| Compound | Symmetry | Case | Functional | Result | measured |
|---|---|---|---|---|---|
| BaTa<sub>2</sub>O<sub>6</sub> | Pbam | - | N12 | elastic Debye temperature 407.5 K | - |
| Mg<sub>2</sub>Zn<sub>3</sub>Al | R-3m | (0001) biaxial strain, ε = -0.8% | GGA-PBEsol | density of states within about 0.2 eV of the Fermi level 0.324 states/eV per atom; energy relative to the unstrained cell 0.871 meV/atom; mean in-plane stress, positive in tension -0.924 GPa | - |
| orthorhombic KNbO<sub>3</sub> | - | - | MS-B86bl | volume 13.7 Å³/atom | volume = 12.94 Å³/atom (diffraction) |
| Li<sub>2</sub>Ga<sub>2</sub>Se<sub>3</sub>Te | C2 | - | GGA-PBEsol | volume 24.4 Å³/atom | - |
| InGaPSb | Pmm2 | (100) biaxial strain, ε = +3% | MS0 | volume 28.3 Å³/atom | - |
| BaAu<sub>2</sub>O<sub>2</sub> | I4<sub>1</sub>/amd | - | GGA-PBEsol | static dielectric constant 21.4 | - |
| CdAs<sub>2</sub> | I4<sub>1</sub>22 | at 3 gigapascals | HSE06@PBE | theoretical smallest direct gap 1.423 eV | - |
| VPd2 | Immm | -0.8% uniaxial strain along [001] | GGA-PBEsol | lowest optical phonon at the zone centre (negative if imaginary) 141.1 cm⁻¹ | - |